First-principles data

* cubic ZrCu2Cd (Fm-3m, No. 225), on the lattice of ZrCu2Ga: HSE06 theoretical band gap 0.00 eV
* orthorhombic Ba2WO5 (Pnma, No. 62), +1.2% uniaxial strain along [100]: LDA theoretical E_g^dir 2.824 eV [lab value: unstrained Ba2WO5 (Pnma): band gap = 3.9 eV (powder, UV-vis diffuse reflectance)]
* rhombohedral ordered Ba0.5Sr0.5Te (R3m, No. 160): PBEsol orientationally averaged effective hole mass (harmonic average) 0.338 m0, G_VRH 17.50 GPa, Hill-averaged Young's modulus 44.64 GPa, c11 50.45 GPa, c12 23.23 GPa
* tetragonal SrIrAl4Si2 (P4/mmm, No. 123): r²SCAN V/N 18.5 Å³/atom
* orthorhombic ordered Sn0.2Si0.8 (Imm2, No. 44): PBEsol lowest zone-centre optic mode frequency (negative when imaginary) 62.49 cm-1, mean phonon thermal conductivity κ_ph at a temperature of 300 K 32.59 W/(m·K), κ_l,avg (300 K, no isotope scattering) 34.89 W/(m·K)
* tetragonal Rb2MgGeO4 (I-4, No. 82): r²SCAN crystallographic density D_x 4.136 g/cc, mean NN distance 2.069 Å, a-axis length 5.803 Å, cell parameter along the c axis 7.914 Å, average distance from Rb to its 4 nearest neighbors 2.907 Å
* trigonal CsSrInI6 (P312, No. 149): LC-ωPBE+SOC theoretical E_g^dir 7.276 eV
* hexagonal BaSbSi (P-6m2, No. 187): AM05 V/N 30.7 Å³/atom
* tetragonal Al3PAs2 (I-4m2, No. 119): PBEsol bulk elastic modulus 77 GPa
* Ti3Ru2Cu (P4/mmm): PET-MAD-S 1.6 (machine-learned potential) V/N 14.5 Å³/atom
* tetragonal AgGa2AsTe2 (I-4m2, No. 119): PBEsol highest Gamma-point phonon wavenumber of the calculated cell 243.1 cm-1
* ScNb3Zr2 (P-62m): PBEsol (remark: without LO-TO splitting) top zone-centre optical mode 242 cm-1
* trigonal ScTlGeBr6 (P312, No. 149): PET-MAD-S 1.6 (machine-learned potential) ΔE_f -1.41 eV/atom
* orthorhombic LaPd2SbAs (Cmcm, No. 63), on the lattice of LaMn2SbAs: HISS density of states N(E) averaged over approximately E_F ± 0.2 eV 0.465 states/eV per atom
* monoclinic Rb2GeCl2Br4 (C2/m, No. 12): PBEsol (remark: doubtful) orientationally averaged effective hole mass (harmonic average) 0.990 m0
* trigonal W2SnS4Se2 (P3m1, No. 156): rVV10 ΔE_f -0.48 eV/atom